| Formula | Symmetry | Method | Remark | Static dielectric constant | experiment |
|---|---|---|---|---|---|
| monoclinic Ga3AlSi2O10 | Cm | PBEsol | - | 19 | - |
| rhombohedral Ga2CaAs2O7 | R32 | r²SCAN+D3(BJ) | - | 11 | - |
| orthorhombic Al4ZnMgO8 | Amm2 | PBEsol | - | 15 | - |
| monoclinic CaBa3Te4 | P2/c | PBEsol | - | 14 | - |
| orthorhombic RbKAsOF5 | Imm2 | PBEsol | - | 6 | - |
| Sr2AgSbO6 | I4/m | PBEsol | doubtful | 19 | - |
| tetragonal bismuth antimonate (BiSbO4) | I41/a | PBEsol | - | 35 | BiSbO4 (C2/c): static permittivity 19.3 (powder, microwave dielectric measurement) |
| Zn2HgS3 | Cmc21 | PBEsol | doubtful | 12 | - |
| monoclinic Al3Zn3As2PS3 | Cm | PBEsol | - | 10 | - |
| tetragonal Na3BrI2 | I4/mmm | PBEsol | - | 8 | - |
| monoclinic BiLuYSbO8 | C2 | PBEsol | doubtful | 18 | - |
| NaPSe3 | P-1 | PBEsol | - | 12 | - |
| spinel CdSc2S4 | - | PBEsol | doubtful | 17 | - |
| tetragonal Al4GaN5 | I-4 | PBEsol | - | 9 | - |
| orthorhombic CdZnCa4N4 | Cmmm | PBEsol | doubtful | 16 | - |
| Sr4ZnCdGe4O2S12 | P-4 | PBEsol | - | 9 | - |